{"compound": "SbTe₂", "space_group": "P-3m1", "method": "GGA-PBEsol", "remark": "doubtful: the k-mesh, or the interpolation on it, may be too coarse", "DOS within ~0.2 eV of EF [states/eV per atom]": 0.785, "average vF [10⁵ m/s]": 7.737}
{"compound": "SnSi₃Ge₄", "space_group": "Cm", "method": "rSCAN", "calculated band gap [eV]": 0.22}
{"compound": "C15 V₂Ta", "space_group": "Fd-3m", "system": "+2% uniaxial strain along [001]", "experiment": "unstrained V2Ta (Fd-3m): volume 15.29 Å³/atom (diffraction)", "method": "r²SCAN", "cell volume per atom [Å3/atom]": 15.0}
{"compound": "AlGaN₂", "space_group": "P3m1", "system": "-3% biaxial strain in the (0001) plane", "method": "r2SCAN+D4", "calculated Eg^dir [eV]": 3.467}
{"compound": "trigonal Te", "space_group": "P3221", "experiment": "bulk modulus 23 GPa (298 K)", "method": "AM05", "compression modulus [GPa]": 31}
{"compound": "AlGaO₃", "space_group": "R3m", "system": "-2% biaxial strain in the (0001) plane", "method": "PBE+D4", "harmonic average of the effective mass of holes over crystal directions [m0]": 0.843, "total energy per atom referenced to zero strain [meV atom⁻¹]": 13.32, "avg. in-plane stress (+ = tension) [GPa]": -11.04}
{"compound": "TiZrSi₄", "space_group": "Amm2", "system": "at 12 GPa", "method": "r²SCAN", "DOS within ~0.2 eV of EF [states/eV per atom]": 0.195}
{"compound": "GeZrTa2O8", "space_group": "P-4m2", "method": "GGA-PBE", "harmonic average of the effective mass of holes over crystal directions [m0]": 1.470}
{"compound": "TiSnPb₂O₆", "space_group": "P4mm", "method": "MACE-MPA-0 (machine-learned potential)", "energy difference ΔE with respect to the P4/mmm phase [meV atom⁻¹]": -25.31}
{"compound": "WSi2", "space_group": "P6/mmm", "method": "GGA-PBEsol", "DOS within ~0.2 eV of EF [states/eV per atom]": 0.420, "energy difference ΔE with respect to the P6222 phase [meV atom⁻¹]": 623.8}
{"compound": "Ru₇B₃", "space_group": "P6₃mc", "system": "+2% biaxial strain in the (10-10) plane", "method": "PET-MAD-S 1.6 (machine-learned potential)", "total energy per atom referenced to zero strain [meV atom⁻¹]": 10.94, "avg. in-plane stress (+ = tension) [GPa]": 7.631}
{"compound": "In6PAs4Sb", "space_group": "Pm", "system": "+2% biaxial strain in the (001) plane, other dimensions held", "method": "GGA-PBE", "total energy per atom referenced to zero strain [meV atom⁻¹]": 8.220, "avg. in-plane stress (+ = tension) [GPa]": 2.092}
{"compound": "cubic SrRuO3", "space_group": "Pm-3m", "experiment": "SrRuO3 (Pnma): saturation moment per atom 0.32 μB", "method": "HSEsol", "remark": "doubtful", "net magnetic moment μ [μB/atom]": 0.43}
{"compound": "Pb2ScTaS6", "space_group": "Pmna", "method": "GGA-PBE", "calculated density [g/cm3]": 5.963, "average nearest-neighbor distance [Å]": 2.543, "lattice constant a [Å]": 6.930, "cell parameter along the b axis [Å]": 9.660, "cell length c [Å]": 6.927}
{"compound": "HfSi₄Ge₅", "space_group": "Cm", "method": "GGA-PBE", "cell volume per atom [Å3/atom]": 23.6}
{"compound": "CoCrO₃", "space_group": "R3c", "method": "vdW-DF-cx", "remark": "not the ground state", "calculated Eg^dir [eV]": 0.358}